Simulation summary

FeCo2Ni2Pt (Cm, monoclinic) / r²SCAN / computed band-gap energy 0.00 eV
Cd4ZnO5 (R3m), at 4 GPa / r²SCAN (remark: doubtful: the gap is so narrow that the bands may be crossed or inverted) / computed band-gap energy 0.08 eV; vs experimental value: Cd0.8Zn0.2O (alloy, Fm-3m): optical gap = 2.52 eV (film, Optical gap)
NaAlW2O8 (P-3m1, trigonal) / PBEsol0 / computed band-gap energy 6.93 eV
Mg3ZnPb2S4Se2 (P1), -1.5% biaxial strain in the (001) plane / r²SCAN / computed band-gap energy 2.10 eV